Calculated properties

crystal & space group & case & theory & remark & volume [Å³ per atom] & measured \\
\hline
triclinic Ba$_3$B$_6$Ge$_2$O$_{16}$ & P$\bar{1}$ & -2% biaxial strain in the (001) plane & PET-OMAD-S (machine-learned potential) & - & 11.5 & unstrained Ba3B6Ge2O16 (P-1): volume = 11.74 Å³/atom (293 K, diffraction) \\
Ni3Fe & I4/mmm & -0.75% uniaxial strain along [110] & PBE & - & 11.1 & unstrained Ni3Fe (Pm-3m): volume = 11.14 Å³/atom (diffraction) \\
trigonal Sn$_2$Ge$_5$Si & P3m1 & - & PBEsol & - & 25.3 & - \\
hexagonal Mg$_2$Pd & P6$_2$22 & - & PBEsol & - & 18.7 & - \\
trigonal Ce$_2$S$_2$Te & P$\bar{3}$m1 & - & r²SCAN & - & 29.3 & - \\
tetragonal Cu$_2$HgSiSe$_4$ & I$\bar{4}$ & - & PBE+D3 & - & 23.1 & - \\
γ-nickel & - & - & PBEsol & - & 10.4 & volume = 10.94 Å³/atom (293 K, diffraction) \\
monoclinic YSc$_2$InN$_4$ & P2/m & +1% uniaxial strain along [001] & r²SCAN & - & 12.7 & - \\
cubic BaFCl & F$\bar{4}$3m & at 2 GPa & PET-MAD-S 1.6 (machine-learned potential) & - & 25.9 & BaFCl (P4/nmm) at ambient pressure: volume = 23.56 Å³/atom (diffraction) \\
anatase-type tin dioxide & - & - & PW91 & - & 14.8 & SnO2 (P42/mnm): volume = 11.92 Å³/atom (diffraction) \\
Ga4PAs3 & P3m1 & - & LDA & - & 21.6 & - \\
TiBiFe2O6 & R3 & - & MACE-MPA-0 (machine-learned potential) & not the ground state & 12.2 & - \\
cubic potassium cadmium fluoride & - & - & PBE & - & 17.9 & KCdF3 (Pnma): volume = 16.13 Å³/atom (diffraction) \\
tetragonal SnSi$_2$Ge$_3$ & I$\bar{4}$m2 & - & r²SCAN & - & 23.6 & - \\
monoclinic LaTaO4 & P21/c & - & LDA & - & 13.1 & volume = 13.63 Å³/atom (diffraction) \\
rhombohedral barium titanate & - & at 4 GPa & revPBE & - & 13.3 & BaTiO3 (R3m) at ambient pressure: volume = 12.84 Å³/atom (diffraction) \\